1. CuZn3InS5 (P1): r²SCAN (remark: signs depend on the cell's orientation) electronic term of the EO tensor element r11 -0.70 pm/V, electronic term of the EO tensor element r21 0.07 pm/V, electronic term of the EO tensor element r31 0.11 pm/V, electronic term of the EO tensor element r42 0.66 pm/V, electronic term of the EO tensor element r53 0.11 pm/V, electronic term of the EO tensor element r23 0.66 pm/V
2. MgAl2Se4 (I-42m), at 300 K: r²SCAN+rVV10 median mean free path Λ of thermal energy carriers 69 nm, median speed of heat-carrying phonons 2.2 km/s, median τ of heat-carrying phonons 27 ps
3. rhombohedral AlCrGa2O6 (R3, no. 146), temperature: 600 K: r²SCAN+U third-order force as a percentage of the second-order force for classical thermal displacements 18, four-phonon percentage of the total scattering rate of heat-carrying phonons 7, coherence contribution to lattice thermal conductivity in percent 10
4. rhombohedral Cr3Mg2S8Sc (R-3m, no. 166): r²SCAN F_vib(50 K) 46 meV per atom, F_vib(100 K) 45 meV per atom, F_vib(200 K) 33 meV per atom, F_vib(298 K) 13 meV per atom, F_vib(600 K) -91 meV per atom, F_vib(1000 K) -286 meV per atom
5. VFe4AlSi2 (R-3m): HSE high-frequency relative permittivity 20.4, refraction index 4.52, birefringence 0.030, R (below Eg) 0.407, electronic polarisability 17.7 Å³ per formula unit
6. beta-tin(II) sulfide: r²SCAN + spin-orbit coupling (remark: The undoped crystal's own electrons and holes change the coefficient by 10 μV/K or more up to 10¹⁸ per cm³ at 600 K and up to 10¹⁹ at 900 K, and the second set's often at heavier doping and lower temperature too. Those values hang on the gap, and on giving electrons and holes the same relaxation time. r2SCAN usually makes a gap too narrow. HSE06 gives these bands a gap of 0.55 eV) intrinsic Scc(300 K) 597 μV K⁻¹, intrinsic Scc(600 K) 389 μV K⁻¹, intrinsic Scc(900 K) 317 μV K⁻¹
7. monoclinic Ag2Ba2HfSe5 (C2/m, no. 12): r²SCAN+rVV10 (remark: without LO-TO splitting) highest Γ-point phonon frequency 203 cm-1
8. Ba2IrO6 (P63mc): r²SCAN distance between the nearest iridium and oxygen atoms 1.86 angstrom, distance between the nearest barium and oxygen atoms 2.82 angstrom
9. Ba2Ge5Si3O18 (P-6), holes: r²SCAN + spin-orbit coupling Seebeck coefficient at 600 K and a carrier concentration of 1e+18 cm⁻³ 757 μV K⁻¹, Seebeck coefficient at 600 K and a carrier concentration of 1e+19 cm⁻³ 559 μV K⁻¹, Seebeck coefficient at 600 K and a carrier concentration of 1e+20 cm⁻³ 360 μV K⁻¹, Seebeck coefficient at 600 K and a carrier concentration of 1e+21 cm⁻³ 162 μV K⁻¹
10. Ag2MnCr2S6 (C2/m), at 300 K: r²SCAN κph 6.2 W/(m·K), lattice thermal conductivity without isotope scattering 6.2 W/(m·K), κL at 100 nm grain size 5.0 W/(m·K), lattice thermal diffusivity αL 3.4 mm²/s, ρc_v 1.80 MJ/(m³ K), anharmonic phonon linewidth as a percentage of phonon frequency (weighted by heat capacity) 2.9
11. rhombohedral LaO6RhSr3 (R-3c, no. 167), temperature: 600 K: r²SCAN lattice thermal conductivity along the a axis 1.7 W/(m·K), κL along b 1.7 W/(m·K), LTC along the c-axis 2.6 W/(m·K)
12. Ba3BiFe2O8 (P-3m1): HSE high-frequency relative permittivity 5.29, refraction index 2.30, birefringence 0.051, R (below Eg) 0.155, electronic polarisability 32.9 Å³ per formula unit
13. orthorhombic FLa3N4Si (Pnma, no. 62), hole carriers: HSE06 + spin-orbit coupling Seebeck coefficient at room temperature and a carrier concentration of 1e+18 cm⁻³ 640 μV K⁻¹, Seebeck coefficient at room temperature and a carrier concentration of 1e+19 cm⁻³ 442 μV K⁻¹, Seebeck coefficient at room temperature and a carrier concentration of 1e+20 cm⁻³ 244 μV K⁻¹, Seebeck coefficient at room temperature and a carrier concentration of 1e+21 cm⁻³ 67 μV K⁻¹
14. rhombohedral cadmium(II) chloride (R-3m, no. 166): r²SCAN+rVV10 √⟨u²⟩ per Cartesian component for Cd at 0 K 0.047 angstrom, √⟨u²⟩ per Cartesian component for Cl at 0 K 0.059 angstrom
15. orthorhombic BaKPS4 (Pnma, no. 62): r²SCAN+rVV10 rms vibrational amplitude of P in the a direction at 298 K 0.135 angstrom, P rms displacement from equilibrium along b, ⟨u_b²⟩^(1/2), at 298 K 0.109 angstrom, rms displacement of P along c at 298 K 0.116 angstrom, rms vibrational amplitude of S in the a direction at 298 K 0.160 angstrom, S rms displacement from equilibrium along b, ⟨u_b²⟩^(1/2), at 298 K 0.147 angstrom, rms displacement of S along c at 298 K 0.140 angstrom
16. tetragonal AgGaTe4Zn2 (I-42m, no. 121): r²SCAN + spin-orbit coupling ratio of electrical conductivity to relaxation time at 600 K without doping 0.00010 ×10¹⁸ per Ω m s, ratio of electrical conductivity to relaxation time at 900 K without doping 0.0058 ×10¹⁸ per Ω m s
17. rhombohedral potassium iodate (R3, no. 146): r²SCAN (remark: has imaginary modes) high-frequency relative permittivity 3.26, refraction index 1.81, birefringence 0.120, R (below Eg) 0.083, electronic polarisability 9.13 Å³ per formula unit, max. polar LO freq. 815 cm-1; vs measured: KIO3 (triclinic, P1): refractive index = 1.7 (single crystal, at 500 nm, least principal value)
18. CrB-type tantalum monoboride, electron carriers: r²SCAN + spin-orbit coupling (remark: The undoped crystal's own electrons and holes change the coefficient by 10 μV/K or more up to 10²¹ per cm³ at 300 K, up to 10²¹ at 600 K and up to 10²¹ at 900 K, and the second set's often at heavier doping and lower temperature too. Those values hang on the overlap, and on giving electrons and holes the same relaxation time. r2SCAN can close a real gap. HSE06 gives these bands no gap) Seebeck coefficient at 600 K and a carrier concentration of 1e+18 cm⁻³ -25 μV K⁻¹, Seebeck coefficient at 600 K and a carrier concentration of 1e+19 cm⁻³ -25 μV K⁻¹, Seebeck coefficient at 600 K and a carrier concentration of 1e+20 cm⁻³ -25 μV K⁻¹, Seebeck coefficient at 600 K and a carrier concentration of 1e+21 cm⁻³ -23 μV K⁻¹
19. orthorhombic zirconium dioxide (Pca2_1, no. 29): r²SCAN (remark: without LO-TO splitting) highest Γ-point phonon frequency 724 cm-1; vs measured: ZrO2 (monoclinic, P21/c): highest zone-centre phonon = 753 cm⁻¹ (powder, Raman spectroscopy)
20. zinc-blende BP (F-43m): r²SCAN mean static relative permittivity εs 8.8, average polar optical phonon energy ħω_po 102 meV, mean energy of the phonon modes ⟨Eph⟩ 68 meV; vs measured: static permittivity = 11 (cubic, 298 K)
21. orthorhombic AlB3CaO7 (Cmme, no. 67): r²SCAN max. polar LO freq. 1400 cm-1
22. monoclinic AlCu2InS2Se2 (C2, no. 5), temperature: 300 K: r²SCAN phonon frequency below which 50% of the heat is carried 31 cm-1, phonon frequency below which 90% of the heat is carried 55 cm-1
23. tetragonal AlCsH8N4 (P4/n, no. 85): r²SCAN+rVV10 maximum phonon frequency 3562 cm-1, centroid of the phonon DOS 1103 cm-1, Debye temperature from the first moment of the phonon density of states 2116 K, widest phononic band gap 1844 cm-1, zero-point energy 205.1 meV per atom, isochoric specific heat capacity (298 K) 0.798 J/(g K)
24. orthorhombic Bi3Sr2 (Pnna, no. 52), electron carriers: HSE06 + spin-orbit coupling Seebeck coefficient at 900 K and a carrier concentration of 1e+18 cm⁻³ -14 μV K⁻¹, Seebeck coefficient at 900 K and a carrier concentration of 1e+19 cm⁻³ -14 μV K⁻¹, Seebeck coefficient at 900 K and a carrier concentration of 1e+20 cm⁻³ -14 μV K⁻¹, Seebeck coefficient at 900 K and a carrier concentration of 1e+21 cm⁻³ -9 μV K⁻¹
25. Cu2Cr3GeS8 (R-3m): r²SCAN percent change in lattice parameter a per 1% change in volume 0.35, Δc/c0 in percent at a ΔV/V0 of 1% 0.30
26. D023 zirconium trialuminide: r²SCAN phonon cutoff energy 46 meV
27. Sr3Si2As4 (C2/c), electrons: r²SCAN + spin-orbit coupling maximum PF/τ at room temperature 9.0 ×10¹⁰ W/(m K² s), maximum PF/τ at 600 K 25 ×10¹⁰ W/(m K² s), maximum PF/τ at 900 K 39 ×10¹⁰ W/(m K² s)
28. monoclinic vanadium dioxyfluoride (Cc, no. 9): r²SCAN vibrational frequency with the highest IR intensity 611 cm-1, infrared intensity IIR of the strongest IR-active phonon 1331 km/mol, summed IR intensity ΣI_IR 6776 km/mol, max. polar LO freq. 1049 cm-1
29. Sr3TiV2O9 (C2): r²SCAN+U and HSE06 high-frequency relative permittivity 5.50, lattice contribution to the static dielectric constant 74.8, refraction index 2.34, birefringence 0.042, R (below Eg) 0.162, electronic polarisability 25.1 Å³ per formula unit
30. monoclinic Ag2O7P2Pd (C2/c, no. 15): r²SCAN F_vib(50 K) 79 meV per atom, F_vib(100 K) 76 meV per atom, F_vib(200 K) 63 meV per atom, F_vib(298 K) 43 meV per atom, F_vib(600 K) -52 meV per atom, F_vib(1000 K) -230 meV per atom
31. α-tantalum hemicarbide (P-3m1, no. 164), temperature: 300 K: r²SCAN phonon frequency below which 50% of the heat is carried 133 cm-1, phonon frequency below which 90% of the heat is carried 173 cm-1
32. orthorhombic HfN4Ti3 (Cmmm, no. 65): r²SCAN plasma energy ħω_p along a 6.8 eV, b-axis plasma energy 7.0 eV, c-axis plasma frequency 7.1 eV